[HSE] Tl2LiAgThO4 (space group Cm): lowest zone-centre optic mode frequency (negative when imaginary) = 41.52 1/cm
[GGA-PBEsol] InAl3BiAs3 (space group Pm): volume per atom = 26 Å3/atom
[rVV10] Sb2Te3 (space group Pnma): volume per atom = 35 Å3/atom; vs measured: Sb2Te3 (R-3m): volume 31.24 Å³/atom (diffraction)
[HSE] Cu3Zn2Al (space group Cmmm) (remark: without LO-TO splitting): maximum zone-center phonon frequency (no LO-TO splitting) = 286 1/cm
[HSE] In2GaP2As (space group I-4m2), +3% (001) biaxial strain, out-of-plane dimension fixed: computed energy gap = 0.9 eV
[r²SCAN] Mg4ZnS2Te2Se (space group Cm): volume per atom = 27 Å3/atom
[BEEF-vdW] Al2B (space group P-3m1), using the Al2C cell parameters (remark: without LO-TO splitting): maximum zone-center phonon frequency (no LO-TO splitting) = 640 1/cm
[GGA-PBEsol] VMo (space group Cmmm): v_t (polycrystal) = 3.105 km/s, Debye temperature from elastic constants = 429.7 K
[GGA-PBEsol] Si3GeN4 (space group Pm): B_0 = 124 GPa
[LDA] Hf2ZrNbN4 (space group Pmmm) (remark: doubtful: it includes the strain energy of another functional's geometry): ΔH_f = -2.0 eV atom⁻¹
[PET-OMAD-S (machine-learned potential)] Ba2SrSO6 (space group Fm-3m): volume per atom = 13 Å3/atom
[r²SCAN] MgZn2O3 (space group I-4m2), at 4 GPa: relative volume change = -2.622 %
[GGA-PBEsol] CsLiZn2P2 (space group P-3m1): B_0 = 48 GPa
[GGA-PBEsol] KLiTe (space group P4/nmm): computed direct gap E_g,dir = 2.490 eV
[HSE03] Sc3AsS2Se4 (space group Cm), uniaxial strain ∥ [010]: +2.25%, transverse dimensions constant: computed direct gap E_g,dir = 1.525 eV
[GGA-PBEsol] MgTi2Au3 (space group P4/mmm): lowest zone-centre optic mode frequency (negative when imaginary) = 58.67 1/cm